Simulation summary

With r2SCAN meta-GGA, we obtain for HfPt7 [I4/mmm] an energy of formation of -0.6 eV per atom.
Calculations on HfTiS2Se2 [P-3m1] with r²SCAN+D3(BJ) yield a density of states within about 0.2 eV of the Fermi level of 0.204 states/eV per atom.
Calculations on MgHg2ZnS4 [R3m] with SCAN0 yield a calculated band gap of 2.4 eV.
With r2SCAN meta-GGA, we obtain for CdZn5STe3Se2 [Pm] a volume of 26 Å³ per atom.
With rVV10, we obtain for C10H18 [P21/c] (at 1 GPa) a hole mass (harmonic mean over directions) of 2.029 m_e.
Calculations on Sc4RuCo [P4/mmm] with SevenNet-0 (machine-learned potential) yield an energy of formation of -0.4 eV per atom.
With DFT (PBEsol), we obtain for Mg2Co2Ge [P4/mbm] (remark: without LO-TO splitting) a top optical phonon of 338 cm⁻¹.
With B3LYP, we obtain for B3NP2 [P3m1] a calculated smallest direct gap of 2.725 eV.
With WC, we obtain for CsRb2Ag3BiSb [R3m] a calculated band gap of 1.0 eV.
Calculations on HfZrAg [P4/nmm] with SG4 yield a density of states within about 0.4 eV of the Fermi level of 0.680 states/eV per atom.
With GLLB-SC, we obtain for ordered PbMgS0.5Se1.5 [P3m1] a calculated band gap of 2.4 eV.
Calculations on Co2Pt2CuRu2 [Pm] with DFT (PBEsol) yield a volume of 13 Å³ per atom.
Calculations on BeAg2GeS4 [I-4] with r2SCAN meta-GGA yield a volume of 20 Å³ per atom.
With PBEsol+D3(BJ), we obtain for CdAg3 [Pm-3m] (remark: doubtful: it includes the strain energy of another functional's geometry) an energy of formation of 0.0 eV per atom.
Calculations on Ba2ScNbO6 [Amm2] with DFT (PBEsol) yield a static permittivity of 34. Measurements on Ba2ScNbO6 (phase not stated) find a static permittivity of 35.7 (ceramic, microwave).
Calculations on In2Cu2Hf2Se5S [Pm] (+3% uniaxial strain along [100], other dimensions held) with DFT (PBEsol) yield an energy relative to the unstrained cell of 2.846 meV/atom and a uniaxial stress, positive in tension of 1.392 GPa.
Calculations on GdPdGa [P-62m] with LDA+U yield a net moment of 2.4 μB per atom.
With r2SCAN meta-GGA, we obtain for Fe3InSn2 [P6/mmm] (at 8 GPa) a density of states within about 0.4 eV of the Fermi level of 0.387 states/eV per atom and a largest spin moment on one atom of 2.255 μB.
Calculations on Mg2InAl2 [P2/m] with PET-MAD-S 1.6 (machine-learned potential) yield a lowest optical phonon at the zone centre (negative if imaginary) of 67.38 cm⁻¹.
Calculations on Ti3SbO2 [P-3m1] with OFR2 yield a volume of 13 Å³ per atom.
Calculations on Zr4RhCo [I422] with PET-OMat-S (machine-learned potential) (remark: without LO-TO splitting) yield a top optical phonon of 198 cm⁻¹.
Calculations on GdAg2In [P4/mmm] (P4/mmm order with 67% unlike pairs) with HISS yield a calculated band gap of 0.0 eV.
With r2SCAN meta-GGA, we obtain for Rh3Ru5 [P2/m] (at 6 GPa) a density of states within about 0.2 eV of the Fermi level of 0.926 states/eV per atom.
Calculations on orthorhombic benzene (C6H6) (+2.25% biaxial strain in the (010) plane) with r²SCAN+D3(BJ) yield a calculated smallest direct gap of 4.675 eV. Measurements on unstrained C6H6 (Pbca) find a band gap of 8.0 eV (upper end of the quoted range of measured gaps).
Calculations on silver metaphosphate [R-3] with HSE06 hybrid DFT yield a calculated smallest direct gap of 2.881 eV.
With DFT (PBEsol), we obtain for TiPtO4 [Immm] an energy relative to the P2/m order of 13.46 meV/atom.
With DFT (PBEsol), we obtain for FeRhNi2 [P4/mmm] a density of states within about 0.2 eV of the Fermi level of 0.843 states/eV per atom, a mean Fermi velocity of 3.157 10⁵ m/s, a spin polarisation near the Fermi level of -12.38 %, a shear modulus (Hill average) of 108.1 GPa, a Young's modulus (Hill average) of 280.1 GPa and an elastic constant C11 of 309.9 GPa.
Calculations on Fe3Ni [P63/mmc] (at 8 GPa) with DFT-LDA yield a density of states within about 0.2 eV of the Fermi level of 1.783 states/eV per atom, a spin polarisation near the Fermi level of 52.55 % and a largest spin moment on one atom of 0.793 μB.
With PBE0, we obtain for InAl5As4Sb2 [P3m1] a calculated smallest direct gap of 1.040 eV.
With DFT (PBEsol), we obtain for Ba6SnO8 [Fm-3m] (on the lattice of Sr6SnO8) a shear modulus (Hill average) of 44.24 GPa, a Young's modulus (Hill average) of 121.7 GPa, an elastic constant C11 of 280.0 GPa, an elastic constant C12 of 103.2 GPa and an elastic constant C44 of 26.74 GPa.
With TASK, we obtain for Zr4RhCo3 [P4/mmm] a density of states within about 0.2 eV of the Fermi level of 0.959 states/eV per atom.
With HISS, we obtain for sodium hydrogen selenide [P21/m] (+0.75% shear strain between [001] and [010]) a calculated smallest direct gap of 4.021 eV, a hole mass (harmonic mean over directions) of 0.698 m_e, an energy relative to the unstrained cell of 0.020 meV/atom and a shear stress of 0.046 GPa.